{"compound": "HfRh3", "space_group": "Pm-3m", "method": "AM05", "formation energy per atom [eV per atom]": -0.73}
{"compound": "cerussite (PbCO3)", "space_group": "Pnma", "method": "vdW-DF3-opt2", "calculated bandgap energy [eV]": 3.27, "experiment": "band gap 4.4 eV"}
{"compound": "zinc blende BeTe", "method": "r2SCAN+rVV10", "cell volume per atom [Å³/atom]": 22.4}
{"compound": "Ca2ZnSi2O7", "space_group": "P-421m, No. 113", "method": "HSEsol", "remark": "of the electrons alone, at long wavelengths", "index of refraction (n)": 1.67, "Δn": 0.00793, "experiment": "refractive index 1.66 (hardystonite, at 589 nm, along c)"}
{"compound": "rock salt TaC", "space_group": "Fm-3m, No. 225", "method": "r2SCAN+D3", "elastic stiffness constant C33 [GPa]": 778, "elastic stiffness constant C44 [GPa]": 194, "elastic stiffness constant C66 [GPa]": 194, "experiment": "C44 153 GPa (B1, single crystal, ultrasonics)"}
{"compound": "Pb2(VO)3(SeO3)5", "space_group": "Pnma", "method": "DFT-HSE06", "calculated bandgap energy [eV]": 3.97, "experiment": "Pb2(VO)3(SeO3)5 (orthorhombic): band gap 3.14 eV"}
{"compound": "CsHoZnTe3", "space_group": "Cmcm", "system": "on the r2SCAN+rVV10 structure", "method": "G0W0 and the Wannier-Mott model, for the lowest exciton, which may be dark or indirect", "remark": "with the binding by the Wannier–Mott model; 4f levels left out", "calculated optical bandgap [eV]": 2.64, "experiment": "band gap 2.12 eV (orthorhombic, approximate)"}
{"compound": "orthorhombic CoP", "method": "vdW-DF-cx", "magnetization M [μB/atom]": 0.00}
{"compound": "HoFeO3", "space_group": "Pnma, No. 62", "method": "DFT-PBE", "lattice parameter a [Å]": 5.644, "lattice parameter b [Å]": 7.623, "cell length c [Å]": 5.260, "experiment": "a = 5.582, b = 7.585, c = 5.268 Å (orthorhombic perovskite, 7 K, Pnma setting, powder X-ray diffraction, on the paper's own axes)"}
{"compound": "Zr5Ge3", "space_group": "P63/mcm, No. 193", "method": "DFT-PBEsol", "lattice parameter a [Å]": 8.013, "cell length c [Å]": 5.553, "experiment": "a = 7.99 Å (Mn5Si3 type, at 31.2% Ge)"}
{"compound": "Ba2V2Te2O11", "space_group": "P21/m, No. 11", "method": "DFT-HSE06", "formation energy per atom [eV per atom]": -2.21}
{"compound": "monoclinic TlGaSe2", "method": "PBE0", "lattice parameter a [Å]": 10.936, "lattice parameter b [Å]": 10.866, "cell length c [Å]": 16.000, "∠(a, c) [deg]": 99.55, "experiment": "a = 10.772, b = 10.771, c = 15.636 Å (monoclinic layered, literature crystal structure, on the paper's own axes)"}
{"compound": "EuPd2Si2", "space_group": "I4/mmm, No. 139", "method": "r2SCAN0", "remark": "without LO-TO splitting", "highest Γ-point phonon frequency [cm-1]": 363, "experiment": "highest zone-centre phonon 339 cm⁻¹ (tetragonal ThCr2Si2-type, single crystal, 300 K, Raman scattering)"}
{"compound": "MnSiO3", "space_group": "P21/c, No. 14", "method": "r2SCAN+D4", "elastic stiffness constant C33 [GPa]": 119, "elastic stiffness constant C44 [GPa]": 55.5, "elastic stiffness constant C66 [GPa]": 54.4}
{"compound": "ceria (CeO2)", "method": "MS2", "remark": "without LO-TO splitting", "highest Γ-point phonon frequency [cm-1]": 435, "experiment": "highest zone-centre phonon 462 cm⁻¹ (cubic fluorite, powder, Raman spectroscopy)"}
{"compound": "BN", "space_group": "F-43m", "method": "AM05", "bulk elastic modulus [GPa]": 385, "experiment": "bulk modulus 400 GPa (zinc blende, 300 K, adiabatic, derived from elastic constants)"}